[DFT-r2SCAN] BaNiGe (Pnma): V/N = 25.2 Å^3/atom [experiment: volume = 25.03 Å³/atom (293 K, diffraction)]
[MACE-MPA-0 (machine-learned potential)] Zn2Al7 (P-31m): V/N = 16.3 Å^3/atom